DFT results

Within r²SCAN, LuHf2Zr in Pmm2 is found to have a transverse speed of sound in a polycrystal of 2.287 km/s and an elastic Debye temperature of 262.3 K.
Within rev-vdW-DF2, Pt3SeS5 in P3m1 is found to have a density of states within about 0.2 eV of the Fermi level of 0.055 states/eV per atom.
Within PET-OMAD-S+D3(BJ) (machine-learned potential), In4Te2SeS in P3m1 is found to have an elastic constant C44 of 10.75 GPa and a Poisson's ratio (Hill average) of 0.305.
Within optB88-vdW, Zn2AsBr in R3m (+1.5% shear strain between [0001] and [1-100]) is found to have an energy relative to the unstrained cell of 0.138 meV/atom and a shear stress of 0.085 GPa.
GaAl2P3 in Cmc21 (Cmc21 order with 56% unlike pairs) was studied in GGA-PBE, where its volume equals 21 Å³/atom.
Zr in Fm-3m was studied in LDA (remark: doubtful: it includes the strain energy of another functional's geometry), where its energy relative to the bcc structure equals -14.61 meV/atom.
Within GGA-PBEsol, GeScGaSe4 in I-4m2 is found to have a formation energy of -0.7 eV/atom.
In experiments on AlAs (F-43m), the volume is 22.67 Å³/atom (diffraction). Within GFN1-xTB (tight binding), wurtzite AlAs is found to have a volume of 22 Å³/atom.
GeZn3O4 in P4/mmm was studied in GGA-PBEsol (remark: without LO-TO splitting), where its highest zone-center phonon frequency equals 468 cm-1.
HfTa2ZrSi4 in Pmm2 (+3% biaxial strain in the (001) plane) was studied in GGA-PBEsol, where its computed band gap equals 0.0 eV.
Within LDA, AlBNAs in R3m (-2.25% biaxial strain in the (10-10) plane) (remark: doubtful: so small a gap may close between the k-points) is found to have a computed band gap of 0.0 eV.
Within PBE0@PBE, HfSnC2O8 in I-4m2 (at 1.5 GPa) is found to have a computed smallest direct gap of 6.056 eV.
AlBNP in P-6m2 (-0.8% biaxial strain in the (0001) plane) was studied in r²SCAN, where its computed band gap equals 0.8 eV.
Within GGA-PBEsol, W2MoO9 in Cmmm (+1.12% shear strain between [001] and [100]) is found to have a mean distance to the nearest neighbour of 1.898 Å, a shortest distance from O to its first shell of neighbours of 1.895 Å and a longest distance from O to its first shell of neighbours of 1.904 Å.
Within GGA-PBEsol, LiF in Fm-3m (-0.8% uniaxial strain along [001]) is found to have a mean electron effective mass of 0.90 m_e.
cristobalite-type BPO4 in I-4 was studied in HSE, where its computed smallest direct gap equals 9.596 eV.